crystal	symmetry	case	functional	remark	mean atomic volume [Å³/atom]	experiment
ScLiAlSn	Pmmm	-	OFR2	-	18.8	-
HfCo2Ga	P42/mmc	-	PET-OMat-S (machine-learned potential)	-	13.9	-
LaY2RhPd2Ge3	Amm2	-	DFT (r2SCAN)	-	19.9	-
RuNiCu5Al	Pmm2	-	DFT (PBEsol)	-	11.8	-
V7Rh	I4/mmm	-	MACE-MPA-0 (machine-learned potential)	-	13.4	-
Cd3CaO4	Cmmm	-	PET-MAD-S 1.6 (machine-learned potential)	-	13.2	-
Fr4HgP2	R-3m	-	DFT (PBEsol)	-	44.7	-
Mo7RhNi2	P3m1	-	PET-OMat-S (machine-learned potential)	-	14.8	-
ordered CsRbCuP0.5As0.5	Pm	-	DFT (PBEsol)	-	30.8	-
Fe3Co2Zn3	R3m	at 3 GPa	PET-OMat-S (machine-learned potential)	-	11.8	-
NbCo3Ge2	P4/mmm	-	DFT (PBEsol)	-	12.3	-
C4H16Cl6N2Pt	Immm	under 4 GPa pressure	r²SCAN+D3(BJ)	-	10.6	-
La4SnAsTe2	P2/m	-	DFT (r2SCAN)	-	33.8	-
Sc5In2N7	C2/m	C2/m order with 48% unlike pairs	PET-OMAD-S (machine-learned potential)	-	11.5	-
ZrNiSi3	Cmmm	under 12 GPa pressure	HISS+SOC	-	13.7	-
Pb2HgSe2Te	Cm	-	PET-MAD-S 1.6 (machine-learned potential)	-	31.8	-
Ba4AlInSn2Bi2	Pm	-	PET-OMAD-S (machine-learned potential)	-	36.8	-
ZrTiGe	P-62m	-	vdW-DF2	-	19.9	-
Ga4AlBP6	P3m1	-	GFN1-xTB (tight binding)	-	20.6	-
F	R-3m	at 2 GPa	r²SCAN+D3(BJ)	doubtful: two programs disagree under rVV10	12.3	-
CaCu2O2	I41/amd	-	DFT (PBEsol)	-	12.9	-
Pd6TeSe7	Cm	-	r²SCAN+rVV10	-	19.9	-
LiNbFeSn	F-43m	+0.5% biaxial strain in the (001) plane	hybrid DFT (HSE06)	-	14.1	-
Mg3Ag4Al	I4/mmm	-	DFT (r2SCAN)	-	17.4	-
CaVCrB6	Imm2	+1.6% biaxial strain in the (001) plane	DFT (PBEsol)	-	9.5	-
HfPtGe	Pnma	-	SCAN	-	16.3	-
Ga2InAs3	Cmc21	-	DFT (PBEsol)	-	24.5	-
LaPd4Zn	Cmmm	-	DFT (r2SCAN)	-	18.1	-
CO2	P42/mnm	-	vdW-DF-cx	-	15.9	CO2 (Pa-3): volume = 14.82 Å³/atom (150 K, diffraction)
Zn4Hg3Se3Te4	R3m	(0001)-plane biaxial strain: -2%	SG4	-	27.5	-
cubic BaMoO3	-	-	DFT (PBEsol)	-	12.9	-
CoPtTi2Si4	Pm	-	MACE-MPA-0 (machine-learned potential)	doubtful: it relaxed to a cell whose proportions differ from the given one's by over 8%	14.4	-